{"formula": "cubic ReGe", "sg": "P213, cubic", "xc": "r2SCAN meta-GGA", "cell volume per atom [Å³/atom]": 15}
{"formula": "hexagonal zinc(II) sulfide", "sg": "P63mc, hexagonal", "case": "under 10 GPa pressure", "measured": "ZnS (4-layer polytype, P63mc) at ambient pressure: volume = 19.81 Å³/atom (diffraction)", "xc": "PET-OMAD-S (machine-learned potential)", "cell volume per atom [Å³/atom]": 17}
{"formula": "Nb2SiSb3", "sg": "P-4m2", "xc": "r²SCAN-L", "E_form [eV per atom]": -0.2}
{"formula": "Ga4PAsSb2", "sg": "Pmm2", "xc": "HSE06 hybrid DFT", "E_form [eV per atom]": -0.3}